{"formula": "Ca2LaYGa4Si3Ge", "sg": "Cm", "xc": "hybrid DFT (HSE06)", "volume [Å³ per atom]": 21.9}
{"formula": "rhombohedral AuNi3Sb8", "sg": "#148", "xc": "DFT (r2SCAN)", "volume [Å³ per atom]": 21.6}
{"formula": "monoclinic Ba2O2RuSe2", "sg": "#12", "xc": "SevenNet-0 (machine-learned potential)", "volume [Å³ per atom]": 23.1}
{"formula": "triclinic Au2BaS3SeSn", "sg": "#1", "xc": "DFT (r2SCAN)", "volume [Å³ per atom]": 27.6}
{"formula": "monoclinic BaCdCs2S4Zn", "sg": "#8", "xc": "optB88-vdW", "volume [Å³ per atom]": 30.8}
{"formula": "tetragonal FeTaV", "sg": "#125", "xc": "r2SCAN+rVV10", "volume [Å³ per atom]": 14.0}
{"formula": "tetragonal LiSbSr", "sg": "#129", "xc": "MS0", "volume [Å³ per atom]": 27.9, "expt.": "LiSbSr (Pnma): volume = 27.29 Å³/atom (diffraction)"}
{"formula": "monoclinic CdMg2O8Zn5", "sg": "#6", "xc": "DFT (PBEsol)", "volume [Å³ per atom]": 12.4}
{"formula": "tetragonal Cu4Rh3", "sg": "#139", "xc": "r2SCAN+SOC", "volume [Å³ per atom]": 12.5}
{"formula": "tetragonal SrTe2", "sg": "#140", "xc": "DFT (PBEsol)", "volume [Å³ per atom]": 33.4}
{"formula": "tetragonal Al8Co3Cu2Ni2Pt", "sg": "#107", "xc": "MACE-MPA-0 (machine-learned potential)", "volume [Å³ per atom]": 12.4}
{"formula": "Y2CuAl3", "sg": "P63/mmc", "xc": "DFT (r2SCAN)", "volume [Å³ per atom]": 19.2}